crystal	space group	system	theory	calculated smallest direct gap [eV]	experiment
YSeF	P6_3/mmc	(10-10)-oriented surface, 10.5-Å-thick slab	r2SCAN+D3(BJ)	2.423	-
Ag2CdSiS4	I-42m	(100)-oriented surface, 8.3-Å-thick slab	SCAN+rVV10	0.652	bulk Ag2CdSiS4 (Pmn21): band gap 2.56 eV (powder, diffuse reflectance)
Rb2ZnAsH	P21/m	-	HSE12s	2.319	-
CsNaPo	P4/nmm	(100) surface, 13.4 Å film	HSEsol	1.976	-
Ge2SeTe	Pmc2_1	-	HSE06	1.205	-
beta-CsBiS2	-	(001)-oriented surface, 10.8-Å-thick slab	PBEsol+D3(BJ)	1.759	bulk CsBiS2 (β, CsSbS2 type, P21/c): band gap 1.43 eV
BiSb5SeTe8	Cm	-	HSEsol	0.522	-
ZnWO4	-	thin (001)-oriented layer, film thickness ca. 8 Å, Miller indices {101} in the underlying tetragonal lattice, Se substitution at the outermost O positions	r2SCAN	0.617	-